We ran r²SCAN on Cu3Ge15O26 in Cm and found that its volume is 10.3 Å³/atom. We ran PBEsol on Li2PtIn in F-43m and found that its volume is 15.6 Å³/atom. We ran HSE06 on ZnGeCl4 in P2_1/c and found that its volume is 31.6 Å³/atom. We ran r²SCAN on Cs5TlSc2(BO3)4 in P-3m1 and found that its volume is 15.9 Å³/atom. We ran r²SCAN on W4Re3CN2 in P-6m2 and found that its volume is 12.2 Å³/atom. We ran r2SCAN+rVV10 on Sr2Hg2Nb3O10 in I4/mmm and found that its volume is 14.9 Å³/atom. When MgS2 in Pa-3 is calculated with r²SCAN, the volume is 18.9 Å³/atom. We ran r²SCAN on Cu3In9Se14 in P1 and found that its volume is 28.3 Å³/atom. We ran r2SCAN+U+rVV10 on Cu(BF4)F in C2/m and found that its volume is 12.5 Å³/atom. When La2FeRhO6 in P2_1/c is calculated with r2SCAN+U, the volume is 12.3 Å³/atom. When Au2SnSb in Pmmn is calculated with r²SCAN, the volume is 23.4 Å³/atom. When MgHg2 in I4/mmm is calculated with PBEsol, the volume is 21.1 Å³/atom. When it is measured, the volume is 21.60 Å³/atom (diffraction). When Ag2Ni2Mn3FePd2(PO4)6 in C2 is calculated with r2SCAN+U, the volume is 11.5 Å³/atom. When MoSi2 in P6222 is calculated with r²SCAN, the volume is 13.3 Å³/atom. Measurements on MoSi2 (I4/mmm) find a volume of 13.42 Å³/atom (diffraction). We ran HSE06 on titanium niobate in P1 and found that its volume is 13.2 Å³/atom. When ScCoGe in P-62m is calculated with r²SCAN, the volume is 15.6 Å³/atom. When layered perovskite lanthanum dititanate in P2_1 is calculated with r²SCAN, the volume is 12.7 Å³/atom. Measurements on La2Ti2O7 (P21) find a volume of 12.65 Å³/atom (diffraction). We ran r²SCAN on Bi2TeSe2 in P-3m1 and found that its volume is 32.7 Å³/atom. When Bi2TeSe2 (R-3m) is measured, the volume is 29.43 Å³/atom (diffraction). We ran r²SCAN on Ta2Zn3Ga14Ge in R-3m and found that its volume is 16.6 Å³/atom. When Zr5PtPb2 in I4/mcm is calculated with r²SCAN, the volume is 22.2 Å³/atom. When K2Au in I4/mcm is calculated with r²SCAN, the volume is 40.5 Å³/atom. We ran r2SCAN+rVV10 on TiSiSe in P4/nmm and found that its volume is 16.2 Å³/atom. We ran r2SCAN+rVV10 on K2NaTe2I in P6_3/mmc and found that its volume is 39.3 Å³/atom. When VTcN4H4 in Pbcm is calculated with r2SCAN+rVV10, the volume is 7.6 Å³/atom. When YNbCo2Sb2 in P-4m2 is calculated with r²SCAN, the volume is 18.9 Å³/atom. When calcium hafnium oxide in R-3 is calculated with r²SCAN, the volume is 13.5 Å³/atom. When LaSc2AlTe6 in Cmc2_1 is calculated with HSE06, the volume is 33.6 Å³/atom. When ScHfIr4BeAl in P4/mmm is calculated with PBEsol, the volume is 14.5 Å³/atom. When GdAl(BO3)2 in Ibam is calculated with r²SCAN, the volume is 11.1 Å³/atom. We ran r2SCAN+rVV10 on BiScTe3 in R3m and found that its volume is 32.4 Å³/atom. When ordered Zr0.75Ti0.25O2 in P2_1 is calculated with r2SCAN+rVV10, the volume is 11.2 Å³/atom. We ran r²SCAN on CaTiVCo2Sb3 in P3m1 and found that its volume is 19.9 Å³/atom.